Calculations on ordered InTe0.5S0.5 [Ima2] (external pressure of 4 GPa) with r²SCAN yield a V/N of 26 Å³/atom.
Calculations on layered lithium cobalt oxide [R-3m] (uniaxial strain ε = +1% along [0001]) with GGA-PBE yield a V/N of 8 Å³/atom. As measured, unstrained LiCoO2 (R-3m) has a volume of 8.06 Å³/atom (diffraction).
With WC, we obtain for InGaN2 [R3m] a V/N of 14 Å³/atom.
With GGA-PBE, we obtain for LaScF6 [P-3m1] a V/N of 15 Å³/atom.
With GGA-PBEsol, we obtain for Ga8NAs4Sb3 [P3m1] a V/N of 23 Å³/atom.
With PET-OMat-S (machine-learned potential), we obtain for Pb2ZrTiO6 (PZT 50/50) [P4/mmm] a V/N of 14 Å³/atom.
Calculations on Nb4TiN5 [I4/mmm] (ε_biax = +1% in the (100) plane) with GGA-PBE yield a V/N of 11 Å³/atom.
Calculations on CsO3Cl [R3m] with r²SCAN yield a V/N of 20 Å³/atom. When CsO3Cl (R3m) is measured, the volume is 19.67 Å³/atom (298 K, diffraction).